ZrTa₃C₄ in I4/mmm by r²SCAN+D3(BJ)-ATM → cell volume per atom 11 Å³/atom
Cs2PdSe2 in Immm by PET-OMAD-S (machine-learned potential) → B_0 27 GPa
Sr₂SnO₄ in Cmce, -2% equibiaxial strain in (100) by DFT (PBEsol) (remark: without LO-TO splitting) → ω_max(Γ) 750 cm-1
VPt3 in Pm-3m, +3% uniaxial strain along [001], other dimensions held by r²SCAN+rVV10 → magnetic moment 0.3 Bohr magnetons per atom; vs measured: unstrained VPt3 (Pm-3m): saturation moment per atom = 0.025 μB (4.2 K, high-field magnetization to 150 kOe)
TiMoC in P31m by PET-OMat-S (machine-learned potential) → B_0 234 GPa
BaIn2Ga2 in I4/mmm, +3.6% biaxial strain in the (110) plane by PET-MAD-S 1.6 (machine-learned potential) → lowest ω_opt(Γ) (< 0 if imaginary) 59.08 cm-1
MgFe2SiP in I4mm by DFT (r2SCAN) → calculated density 4.923 g/cc, mean distance to the closest neighbouring atom 2.331 angstrom, a-axis length 3.808 angstrom, c lattice constant 9.075 angstrom, average of the 18 shortest interatomic distances from the Mg site 2.995 angstrom
SrPt₆B₂ in P6/mmm by DFT (r2SCAN) → calculated density 14.09 g/cc, mean distance to the closest neighbouring atom 2.250 angstrom, a-axis length 5.631 angstrom, c lattice constant 5.491 angstrom, average of the 12 shortest interatomic distances from the Sr site 3.123 angstrom
HfSe₂ in Pca2₁ by hybrid DFT (HSE06) → heat of formation -1.3 eV per atom
Ti₂CS in R3m, lattice parameters set to Hf₂CS values by DFT (r2SCAN) (remark: doubtful: the average over energy may be far from the value at the Fermi level itself, and can even change the other way) → mean density of states in a window of roughly ±0.2 eV centred on E_F 0.266 states/eV per atom
Ga3Al2P2Sb3 in R3m, +1% biaxial strain in the (0001) plane, other dimensions held by DFT (PBEsol) (remark: without LO-TO splitting) → ω_max(Γ) 368 cm-1
Sc₂TiN in Immm by hybrid DFT (HSE06) → mean density of states in a window of roughly ±0.2 eV centred on E_F 0.428 states/eV per atom, average v_F 3.887 10⁵ m/s
delta-AuSn by PET-OMat-S (machine-learned potential) → lowest ω_opt(Γ) (< 0 if imaginary) 43.19 cm-1
TaNbAsP in Pmm2, (001) in-plane biaxial strain of -3%, no out-of-plane cell relaxation by DFT (PBEsol) → mean density of states in a window of roughly ±0.2 eV centred on E_F 0.108 states/eV per atom, E(ε) − E(0) 49.20 meV/atom, ⟨σ_∥⟩ (tension positive) -17.19 GPa
GaAl₅N₅Sb in P3m1 by DFT (PBEsol) (remark: without LO-TO splitting) → ω_max(Γ) 829 cm-1
LuSi2TaO8 in I-4m2 by SG4 → cell volume per atom 11 Å³/atom